Simulation summary

r2SCAN+D3(BJ) run on Sn3SSe5 in P3m1, No. 156, 2 GPa finished: volume = 24.2 Å³ per atom
TM run on Mo4W5 in P-3m1, No. 164 finished: volume = 15.7 Å³ per atom
optB88-vdW run on 4H-ZnS finished: volume = 20.1 Å³ per atom [measured: volume = 19.81 Å³/atom (4-layer polytype, diffraction)]
mBEEF run on BaCaLa2Rh in P4/mmm, No. 123 finished: volume = 38.6 Å³ per atom
MACE-MPA-0 (machine-learned potential) run on Y2SH4 in R-3m, No. 166 finished: volume = 11.9 Å³ per atom
PET-MAD-S 1.6 (machine-learned potential) run on AuZn in Pmma, No. 51 (remark: doubtful) finished: volume = 15.6 Å³ per atom [measured: AuZn (Pm-3m): volume = 16.23 Å³/atom (diffraction)]
PET-OMat-S+D3(BJ) (machine-learned potential) run on C2F6O3 in P-1, No. 2, 6 GPa finished: volume = 10.0 Å³ per atom [measured: C2F6O3 (P-1) at ambient pressure: volume = 12.73 Å³/atom (diffraction)]
vdW-DF3-opt1 run on ordered Cs0.5Rb0.5SrAs in P4mm, No. 99 finished: volume = 38.3 Å³ per atom